Computed values

HfTa2C3 [P-3m1], neutral vacancy on the Ta sublattice (V_Ta), cell size N_atoms = 24 / WC / N(E) within ~0.4 eV of E_F: 0.258 states/eV per atom
fcc Ag (111), film 12.0 angstroms in thickness / SCC-DFTB (tight binding) / calculated band gap: 0.00 eV; vs experiment: bulk Ag (Fm-3m): band gap 0 eV (a metal, no gap)
chalcopyrite CuAlSe2 (110) [I-42d], film 5.9 angstroms in thickness / DFT (LDA) / ionization potential: 5.71 eV
2H-MoTe2, neutral O at an interstitial site (O_i), cell size N_atoms = 24 / rev-vdW-DF2 / greatest distance moved by any host atom: 0.092 Å